Calculated properties

[HSE] BaSi2 in P4332, (001) biaxial strain, ε = -2.4%: calculated band gap = 0.3 eV [experiment: unstrained BaSi2 (Pnma): band gap 1.24 eV (diffuse reflectance)]
[HSE] ScInY2N4 in C2/m: formation energy = -1.3 eV per atom
[LDA] Ca6Se3O2 in C2/m, (001) biaxial strain, ε = +1%: lowest optical phonon at the zone centre (negative if imaginary) = 77.43 cm⁻¹
[r²SCAN] Mg2Hg2ZnS5 in R3m (remark: without LO-TO splitting): highest zone-center phonon frequency = 395 cm⁻¹
[PET-OMAD-S (machine-learned potential)] Mg2BeHgZn2Te6 in C2: volume = 30 Å³ per atom
[AM05] NiAs-type MgSe: volume = 21 Å³ per atom
[HSE] In5GaN6 in P2/m: volume = 12 Å³ per atom
[GGA-PBEsol] Y3ScO in Pm-3m: bulk modulus = 72 GPa
[PBEsol on HSE06 bands+SOC] InGaAl2N4 in R-3m, (0001) biaxial strain, ε = -1%: electron mobility at 300 K (mean over directions) = 471.2 cm²/(V s), electron mobility at 300 K (in the strained plane, on average) = 434.2 cm²/(V s), electron mobility at 300 K (normal to the strained plane) = 545.3 cm²/(V s), hole mobility at 300 K (mean over directions) = 27.72 cm²/(V s), hole mobility at 300 K (in the strained plane, on average) = 31.02 cm²/(V s), hole mobility at 300 K (normal to the strained plane) = 21.11 cm²/(V s)
[GGA-PBEsol] AuIrSe2 in R-3m: bulk modulus = 108 GPa
[WC] SrZn3Ga in I4mm: density of states within about 0.2 eV of the Fermi level = 0.425 states/eV per atom
[GGA-PBEsol] CaMoO4 in Cmcm: lowest optical phonon at the zone centre (negative if imaginary) = 46.30 cm⁻¹
[HSE06+D3] SeS2 in P1: volume = 30 Å³ per atom
[PET-OMat-S (machine-learned potential)] La2MnZnN in P4/mmm: formation energy = -0.6 eV per atom
[PET-OMat-S (machine-learned potential)] MgFeF6 in R-3, (0001) biaxial strain, ε_∥ = +2.4%, ε_⊥ = 0 (remark: without LO-TO splitting): highest zone-center phonon frequency = 518 cm⁻¹
[r²SCAN] Ba2GeO4 in I4/mmm: calculated band gap = 3.1 eV
[vdW-DF3-opt2] ZrTiNi6 in Cmmm: density of states within about 0.4 eV of the Fermi level = 0.931 states/eV per atom
[HSEsol] PtNi2Si4 in R-3m, pressurized to 6 GPa: density of states within about 0.2 eV of the Fermi level = 0.201 states/eV per atom
[HSEsol] Zr3C in Immm: lowest optical phonon at the zone centre (negative if imaginary) = 155.0 cm⁻¹
[rVV10] Ti2PtS4Se2 in C2/m: volume = 21 Å³ per atom
[HSE] FeNi3B2 in Fmm2 (remark: not the ground state): net magnetic moment = 0.6 μB per atom
[M06-SX] ZrPt2S2Te4 in P3m1: calculated band gap = 0.0 eV
[GGA-PBEsol] MgPtPdGa in Pmmm: formation energy = -0.7 eV per atom
[SevenNet-0 (machine-learned potential)] RbAuSe2O8 in P-1: volume = 18 Å³ per atom [experiment: RbAuSe2O8 (C2/m): volume 15.55 Å³/atom (diffraction)]